compound  space group  system  theory  remark  result  expt.
Mg1 S1 Se1 Sn1  R3m, rhombohedral  -  PET-MAD-S 1.6 (machine-learned potential)  -  E_form -0.9 eV per atom  -
CsCl-type IrAl  -  P = 8 GPa  PBE  -  average volume per atom 13 Å³ per atom  -
zinc-blende aluminum nitride  -  -  HSE06  -  calculated direct gap Eg,dir 5.353 eV  AlN (F-43m): smallest direct gap 5.93 eV (film, spectroscopic ellipsometry)
Fe2 O9 S3  P6_3/m, hexagonal  -  r2SCAN  -  magnetic moment 0.0 μB/atom  -
Mg1 Nb1 O6 Ta1  P-42_1m, tetragonal  -3.6% biaxial strain parallel to (001), zero out-of-plane strain  PET-OMat-S (machine-learned potential)  -  energy relative to the unstrained structure 39.23 meV/atom; mean in-plane stress σ∥ (positive = tensile) -16.13 GPa  -
ordered Ba0.5Sr0.5ZrO3  Cmmm, orthorhombic  -  PBE0@PBE  -  calculated direct gap Eg,dir 5.949 eV  -
Pb2TiMnO6  Fm-3m  -  PBE  not the ground state  magnetic moment 0.3 μB/atom  -
ordered Sn0.5Ge0.5O2  P2_1/c, monoclinic  biaxially strained by +0.5% in the (001) plane  PBE  -  average volume per atom 11 Å³ per atom  -
ordered AlP0.25As0.5Sb0.25  Amm2, orthorhombic  -  vdW-DF-cx  -  calculated energy band gap 0.7 eV  -
cesium-I  -  biaxially strained by -3% in the (111) plane  PBE  -  average volume per atom 113 Å³ per atom  unstrained Cs (Im-3m): volume 110.45 Å³/atom (5 K, diffraction)
La1 Lu1 O8 V2  I-4m2, tetragonal  -  PET-MAD-S 1.6 (machine-learned potential)  -  elastic modulus C44 39.85 GPa; Voigt-Reuss-Hill Poisson ratio ν_VRH 0.349; isotropic aggregate VP 5.597 km/s; polycrystalline transverse sound velocity 2.694 km/s; Debye temperature from elastic wave velocities 374.6 K  -
ordered MnS0.5Se0.5  P3m1, trigonal  biaxially strained by +1.6% in the (10-10) plane  WC  not the ground state  magnetic moment 2.5 μB/atom  -
ordered ZnTe0.75S0.25  P-43m, cubic  biaxially strained by -1.6% in the (001) plane  PBE+D3(BJ)  -  average volume per atom 26 Å³ per atom  -
ordered CdS0.25Se0.25Te0.5  P3m1, trigonal  P3m1 ordering, 30% unlike pairs  Stillinger-Weber (force field)  -  average volume per atom 30 Å³ per atom  -
Co1 Fe3  Pm-3m, cubic  -  PBE  -  electronic density of states near the Fermi level (within about 0.2 eV) 1.293 states/eV per atom; spin polarisation in the vicinity of the Fermi level -66.19 %; maximum local spin moment 2.585 μ_B  -
InAl3PAs3  Pm  -  PBEsol  -  unit-cell parameter a 6.633 Å; b-axis lattice constant 4.038 Å; lattice constant c 6.999 Å; crystal density 4.000 g/cm^3; nearest-neighbor distance averaged over all atoms 2.443 Å; conventional-cell β 90.08 degrees  -
Au1 Hf2 O6 Sc1  Pmm2, orthorhombic  -  PBEsol  -  crystal density 8.451 g/cm^3; nearest-neighbor distance averaged over all atoms 2.011 Å; unit-cell parameter a 3.984 Å; b-axis lattice constant 8.503 Å; lattice constant c 4.030 Å; mean Hf-site bond distance (CN = 6) 2.079 Å  -
Al6 Cu2 Ru1  I4/mmm, tetragonal  P = 3 GPa  r2SCAN  -  volumetric strain -2.557 %  -
Li5AgCl6  C2/m  -  LDA  -  minimum first-shell distance around Cl 2.467 Å; longest Cl bond length in the first coordination shell 2.652 Å  -
Ca3 Cl2 Cu2 O4  I4/mmm, tetragonal  +1% biaxial strain parallel to (001), zero out-of-plane strain  PBE  doubtful  electronic density of states near the Fermi level (within about 0.4 eV) 0.154 states/eV per atom  -
Hf1 Re1 S2 Se2  P-6m2, hexagonal  biaxially strained by +1.2% in the (0001) plane  PBE+D3(BJ)  -  unit-cell parameter a 3.467 Å; lattice constant c 12.11 Å; crystal density 7.727 g/cm^3; nearest-neighbor distance averaged over all atoms 2.542 Å; minimum first-shell distance around Se 2.645 Å; longest Se bond length in the first coordination shell 2.645 Å  -
ordered Hf0.75Zr0.25O2  Pmm2, orthorhombic  biaxially strained by +1.5% in the (010) plane  PBEsol  doubtful  direction-averaged hole mass mh (harmonic mean) 1.216 mₑ; energy relative to the unstrained structure 4.314 meV/atom  -
Hf1 O8 Ti2 V1  P2, monoclinic  uniaxial [010] strain of -1%  PBE  -  magnetic moment 0.1 μB/atom  -
NaTl-type LiZn  Fd-3m, cubic  -  PBEsol  -  crystal density 4.319 g/cm^3; nearest-neighbor distance averaged over all atoms 2.624 Å; unit-cell parameter a 6.059 Å; mean Zn-site bond distance (CN = 8) 2.624 Å  a = 6.21 Å (NaTl type)
Pb2HfZrO6  P4/mmm  on the lattice of Pb2HfTiO6  PBE  -  nearest-neighbor distance averaged over all atoms 2.202 Å; mean Zr-site bond distance (CN = 6) 2.038 Å  -
zinc-blende cadmium sulfide  -  biaxially strained by -0.5% in the (001) plane  PBE  -  lowest zone-centre optic mode frequency (negative when imaginary) 218.4 cm⁻¹  -
Ruddlesden-Popper Sr2ZrO4  -  biaxially strained by +1.6% in the (001) plane  r2SCAN  -  average volume per atom 16 Å³ per atom  -
ScGe2SbSe5  P3m1  -3% uniaxial strain along [1-100]  HSE06  -  calculated direct gap Eg,dir 0.945 eV  -
Ca1 Cu1 O1 Se1  Cmcm, orthorhombic  -  PBE  -  E_form -1.3 eV per atom  -
ordered Hg0.5Cd0.5S0.5Te0.5  R3m, rhombohedral  -  PET-OMat-S (machine-learned potential)  without LO-TO splitting  ω_max(Γ) 241 cm⁻¹  -
Hg1 Os1 Ta1 Zn1  P4mm, tetragonal  P = 8 GPa  WC  -  electronic density of states near the Fermi level (within about 0.2 eV) 0.506 states/eV per atom; average electron speed at the Fermi level 4.497 10⁵ m/s  -
chalcopyrite CdSiAs2  I-42d  +1.5% biaxial strain in the (001) plane  B3LYP  -  calculated energy band gap 1.3 eV  unstrained CdSiAs2 (I-42d): band gap 1.6 eV